DFT results

With WC, we obtain for pyrite-type PbO2 ((001) in-plane biaxial strain of -0.5%) a volume of 13 Å3/atom. Experimentally, unstrained PbO2 (P42/mnm) has a volume of 13.87 Å³/atom (diffraction).
Calculations on shcherbinaite (V2O5) (shear strain of +1.5% between the [001] and [010] directions) with MS-PBEl yield a directionally averaged hole effective mass (harmonic mean) of 2.600 m_0.
Calculations on the calcium copper zinc selenide CaCuZn2Se4 [I-42m] with AM05 yield a D(E) averaged from about 0.2 eV below to about 0.2 eV above EF of 0.971 states/eV per atom.
With TASK, we obtain for AuSb3O6 [P2/m] a directionally averaged hole effective mass (harmonic mean) of 1.388 m_0.
Calculations on LiLa2TaO6 [P21/c] with TM yield a calculated band gap Eg of 4.0 eV.
With r²SCAN+D3(BJ), we obtain for In2S2Se [R-3m] (same cell size and shape as Sb2S2Se) a shear modulus (VRH average) of 14.74 GPa, a VRH Young's modulus of 35.71 GPa, an elastic tensor component C11 of 98.42 GPa, an elastic tensor component C12 of 32.79 GPa and an elastic tensor component C13 of 3.07 GPa.
With DFT-HSE06, we obtain for TaSn2Sc3Ca3O14 [P321] (under an applied pressure of 6 GPa) a calculated band gap Eg of 4.8 eV.
Calculations on Zr3Fe2Co [P4/mmm] with SevenNet-l3i5 (machine-learned potential) yield a lowest ω_opt(Γ) (< 0 if imaginary) of 67.50 1/cm.
Calculations on Ag2SiO3 [P212121] (under uniaxial strain of -1.6% in the [010] direction) with DFT-r2SCAN yield a me* of 0.51 m_0.
With SevenNet-l3i5 (machine-learned potential), we obtain for intermetallic GdCuIn [P-62m] a shear modulus (VRH average) of 18.27 GPa, a VRH Young's modulus of 50.47 GPa, an elastic tensor component C11 of 101.6 GPa, an elastic tensor component C12 of 51.91 GPa, an elastic tensor component C13 of 67.53 GPa and an elastic tensor component C33 of 70.38 GPa.
With rVV10, we obtain for C14H30Cl2N4O8 [P1] a calculated Eg^dir of 4.455 eV.
With WC, we obtain for intermetallic La4Pd3Rh [P-1] a D(E) averaged from about 0.4 eV below to about 0.4 eV above EF of 0.717 states/eV per atom.
Calculations on ordered In0.5Sc0.5N [P-3m1] with DFT (LDA) yield a calculated band gap Eg of 1.2 eV.
With DFT-HSE06, we obtain for an ultrathin sheet of MoTaS2Se2 (uniaxial strain of +4% parallel to the shortest primitive vector, no Poisson relaxation) (remark: doubtful) an E_vac − EF of 6.1 eV.
Calculations on K2NiF4-type SnSr2O4 [I4/mmm] (under uniaxial strain of -2% in the [110] direction) with DFT-r2SCAN yield an E(ε) − E(0) of 3.332 meV atom⁻¹ and a stress along the uniaxial loading direction (positive for tension) of -3.421 GPa.
With DFT-r2SCAN, we obtain for Ba3Mn2FeO9 [P3m1] (-0.75% biaxial strain in the (0001) plane) a D(E) averaged from about 0.4 eV below to about 0.4 eV above EF of 0.444 states/eV per atom, a spin polarization P close to the Fermi level of 30.63 %, a maximum site-projected spin moment of 3.534 Bohr magnetons, an E(ε) − E(0) of 1.702 meV atom⁻¹ and a mean biaxial stress (tension positive) of -2.625 GPa.
Calculations on PbCdSe2 [I-42d] with SOGGA yield a volume of 33 Å3/atom.
With GLLB-SC, we obtain for the gallium tantalum niobium oxide Ga2TaNbO8 [Cmmm] (under an applied pressure of 6 GPa) a calculated band gap Eg of 3.9 eV.
With DFT-r2SCAN, we obtain for the sodium aluminum gallium oxide Na4AlGa3O8 [P1] a calculated band gap Eg of 3.8 eV.
With DFT-r2SCAN, we obtain for CaMg2Ir [Cmcm] a volume of 22 Å3/atom.
With DFT-HSE06, we obtain for the potassium uranium bromide K2UBr6 [Fm-3m] a net spin moment of 0.2 μB per atom.
With DFT-PBEsol, we obtain for the cesium copper bromide CsCuBr2 [P4/nmm] an elastic tensor component C11 of 31.40 GPa, an elastic tensor component C12 of 34.33 GPa, an elastic tensor component C13 of 7.26 GPa, an elastic tensor component C33 of 35.69 GPa and an elastic tensor component C44 of 3.84 GPa.
With DFT (LDA), we obtain for ZrAg2BaTeS2Se [P1] (remark: doubtful: it includes the strain energy of another functional's geometry) a formation enthalpy of -1.0 eV/atom.
Calculations on the tin tungsten selenide SnW2Se8 [P-3m1] with r²SCAN+rVV10 yield a D(E) averaged from about 0.4 eV below to about 0.4 eV above EF of 0.590 states/eV per atom.